Formula	Symmetry	System	Theory	Volume [Å³ per atom]	observed
orthorhombic As1 B2 In2 Sb3	Pmm2	-	PBEsol	24	-
orthorhombic O2 Sn1	C222₁	-	PBEsol	22	O2 Sn1 (P42/mnm): volume = 11.92 Å³/atom (diffraction)
tetragonal Nb4 Ru5 Ti1	P4/mmm	-	r2SCAN	16	-
rhombohedral O3 Sn1 Zn1	R32	-	rigid-ion Morse (force field)	11	-
NaHSeO4	P21/c	-	MACE-MPA-0+D3(BJ) (machine-learned potential)	13	volume = 13.01 Å³/atom (diffraction)
trigonal Cs1 F6 Hf1 Rb1	P3m1	+1% uniaxial strain along [11-20]	MACE-MPA-0 (machine-learned potential)	20	-
monoclinic ordered SnS₀.₅Se₀.₂₅Te₀.₂₅	C2/m	-	LDA	26	-
trigonal C1 W1 Zr1	P3m1	-	SevenNet-0 (machine-learned potential)	15	-
monoclinic ordered K₃Ta₀.₅Nb₀.₅Se₈	C2	-2% biaxial strain in the (001) plane	SevenNet-0 (machine-learned potential)	32	-
GeBiSb3Te7	P3m1	+1.5% biaxial strain in the (0001) plane	rev-vdW-DF2	32	-
monoclinic ordered InP₀.₅Sb₀.₅	Cm	-	LDA	23	-
tetragonal Ga2 Zr3	P4/mbm	-	PET-OMat-S (machine-learned potential)	20	volume = 19.94 Å³/atom (diffraction)